DFT results

DFT-r2SCAN predicts that GaMnSr₂O₅ [Ima2] has a volume per atom of 13.3 Å³ per atom. As measured, GaMnSr2O5 (Ima2) has a volume of 13.32 Å³/atom (diffraction).

DFT-PBEsol predicts that Ca4Zn3Si [Pmm2] has a shear elastic modulus of 23 GPa and an elastic modulus (E) of 57 GPa.